Calculated properties

Formula; Symmetry; Case; Theory; Remark; Result; lab value
trigonal Te; #152; +1% (10-10) biaxial strain; PBEsol+D3; -; volume per atom 31.9 A^3/atom; unstrained Te (P3121): volume = 34.00 Å³/atom (diffraction)
HfWN2; #164; -; SevenNet-l3i5 (machine-learned potential); -; "elastic stiffness constant C44 76.13 GPa; Voigt-Reuss-Hill Poisson ratio ν_VRH 0.363; v_L (polycrystal) 5.628 km s⁻¹; aggregate shear-wave velocity V_S 2.613 km s⁻¹; θ_D from the mean sound velocity 390.6 K"; -
graphite (C); P63/mmc; +0.5% biaxial strain in the (0001) plane; optB88-vdW; -; lowest q = 0 optical phonon frequency ν_opt (minus sign if imaginary) 51.97 1/cm; -
Sc2GaN3; Immm; at 10 GPa; DFT-PBE; -; "lowest q = 0 optical phonon frequency ν_opt (minus sign if imaginary) 136.5 1/cm; average ε_∞ 9.656; n_∞ (orientational average) 3.107"; -
Bi3SbSe3Te3; #8; +3% (001) biaxial strain; MACE-MPA-0 (machine-learned potential); -; volume per atom 34.0 A^3/atom; -
K4SnS4; P-43m; -; DFT-PBEsol; -; volume per atom 29.8 A^3/atom; -
Fe4N; #221; -; DFT (LDA); -; total magnetic moment per atom 1.26 μB/atom; saturation moment per atom = 1.8 μB (γ', 0 K)
AlB3N4; #187; -; r²SCAN+rVV10; -; calculated smallest direct gap 2.999 eV; -
Ga2SbI; #187; -; DFT (LDA); -; volume per atom 31.2 A^3/atom; -
SrCu2P2O6; I4/mcm; -; DFT-PBE; -; ΔE_f -1.29 eV atom⁻¹; -
YN; #225; lattice parameters set to LuN values; DFT-r2SCAN; -; "average nearest-neighbor distance 2.375 Å; avg. NN distance at the Y site (6 neighbors) 2.375 Å"; -
thortveitite-type Y2Si2O7; -; -; DFT-r2SCAN; doubtful: the differences between the cells may be largely numerical noise or rounding; electron effective mass 0.52 m_0; -
BaSrZr2O6; #38; -; DFT-PBEsol; -; relative energy E_rel (reference: Pmm2 ordering) -3.530 meV atom⁻¹; -
Ge3Si7; #44; +1.5% (001) biaxial strain; DFT-r2SCAN; -; "longest center-to-vertex distance in the Ge coordination polyhedron 2.422 Å; perpendicular strain ε_⊥ along the (001) normal -1.082 %"; -
Gd3CoAu2Cu3; #148; -; PBE+U; -; largest atomic spin magnetic moment 6.970 Bohr magnetons; -
BiTiO3; Pm-3m; -; DFT-PBEsol; -; volume per atom 12.1 A^3/atom; -
CuAl; #187; -; DFT-r2SCAN; -; volume per atom 13.3 A^3/atom; CuAl (C2/m): volume = 14.03 Å³/atom (diffraction)
In6GaAlN8; #156; uniaxial [0001] strain of -4.5%, laterally clamped; GFN1-xTB (tight binding); -; "elastic strain energy 15.46 meV atom⁻¹; uniaxial tensile stress (negative in compression) -6.999 GPa"; -
TaWCo6; #123; -; DFT-PBEsol; -; volume per atom 11.4 A^3/atom; -
PtS2; -; sheet; DFT-PBEsol; -; lowest q = 0 optical phonon frequency ν_opt (minus sign if imaginary) 300.1 1/cm; -
LaNbO4; #65; -; DFT-PBEsol; -; hole conductivity effective mass (directional harmonic mean) 1.312 m_0; -
TaTi2ReS8; #10; -; DFT (LDA); -; average DOS within approximately ±0.4 eV of the Fermi level 0.505 states/eV per atom; -
Fe2CoNi; #123; +2% (001) biaxial strain; PET-OMat-S (machine-learned potential); -; volume per atom 11.7 A^3/atom; -
PtNiGeSi; #6; -2% (100) biaxial strain; DFT-PBEsol; -; "a-axis lattice constant 5.599 Å; b-axis lattice constant 3.404 Å; c 5.758 Å; calculated density 10.73 g cm⁻³; average nearest-neighbor distance 2.339 Å; shortest Pt–neighbor distance in the first coordination shell 2.372 Å"; -